Simulation summary

We ran hybrid DFT (HSE06) on RbAlI4O12 (C2) and found that its ⟨dNN⟩ (Al site, 4-fold coordination) is 1.901 Å. We ran hybrid DFT (HSE06) on orthorhombic Pb2FeTaO6 (Pmm2) (uniaxial strain ∥ [001]: +2%, transverse dimensions constant) (remark: not the ground state) and found that its theoretical band gap is 2.36 eV. When LuNiAl2 (Cmcm) is calculated with AM05, the theoretical band gap is 0.00 eV. We ran DFT (LDA) on rhombohedral CsBiSSe (R3m) (remark: doubtful) and found that its directional harmonic mean hole mass ⟨1/mh*⟩⁻¹ is 0.597 mₑ. When Pd5AuAgIn5 (Cm) (+0.5% biaxial strain in the (100) plane) is calculated with DFT-PBEsol, the theoretical band gap is 0.00 eV. When rhombohedral Pd3SeS5 (R3) is calculated with PBEsol+DMFT, the largest lasting magnetic moment of any d shell in the paramagnetic regime is 0.038 Bohr magnetons, the largest instantaneous d-electron local moment is 0.998 Bohr magnetons and the m*/m_band is 1.039. When EuI3 (P63/m) is calculated with DFT-PBEsol, the net magnetic moment μ is 1.51 Bohr magnetons per atom. We ran DFT-PBEsol on trigonal WTiSi3C5 (P3m1) and found that its density of electronic states g(E) within roughly 0.2 eV on either side of the Fermi level is 0.343 states/eV per atom. When orthorhombic Mn2N (Pnnm) (+2% (001) biaxial strain, out-of-plane dimension fixed) is calculated with DFT-PBEsol, the density of electronic states g(E) within roughly 0.2 eV on either side of the Fermi level is 0.741 states/eV per atom, the spin polarization around the Fermi energy is 0.02 %, the maximum site-projected spin moment is 1.768 Bohr magnetons, the strain energy is 11.39 meV per atom and the mean biaxial stress (tension positive) is 9.652 GPa. As measured, unstrained Mn2N (orthorhombic, Pbcn) has an ordered moment of 1.6 μB (for Mn, 120 K). We ran DFT-PBEsol on rhombohedral Mg2LaTaO6 (R-3) (remark: doubtful) and found that its conduction-band effective mass is 1.11 mₑ. When tetragonal K2NaTiOF5 (I4mm) is calculated with WC, the theoretical direct gap Eg,dir is 4.288 eV. We ran DFT (r2SCAN) on tetragonal ordered Ba0.25Ca0.75S (P4/mmm) (remark: without LO-TO splitting) and found that its highest-frequency Γ mode without LO–TO splitting is 295 cm⁻¹. When LiLu2NbO6 (P21/c) is calculated with hybrid DFT (HSE06), the ⟨dNN⟩ (Lu site, 8-fold coordination) is 2.430 Å. We ran DFT (LDA) on orthorhombic NiSb2O6 (Cmmm) and found that its density of electronic states g(E) within roughly 0.4 eV on either side of the Fermi level is 0.218 states/eV per atom, its spin polarization around the Fermi energy is -63.94 % and its maximum site-projected spin moment is 1.574 Bohr magnetons. Measurements on NiSb2O6 (P42/mnm) find an ordered moment of 1.6 μB (for Ni, 1.5 K, neutron powder diffraction). When RaPbCl6 (R-3) (on the lattice of RaSnCl6) is calculated with DFT (r2SCAN), the conduction-band effective mass is 1.31 mₑ. We ran r²SCAN+D3(BJ) on orthorhombic C2N2 (Pbca) (-2% (001) biaxial strain) and found that its mean atomic volume is 15.6 Å3/atom.